First-principles data

| compound | space group | method | volume per atom [Å³ per atom] | observed |
|---|---|---|---|---|
| C3H3N5O4 | P21/c | r2SCAN+rVV10 | 10.1 | - |
| As4 Fe3 H2 K1 O16 | C2/c | r2SCAN+U | 13.1 | volume = 12.94 Å³/atom (diffraction) |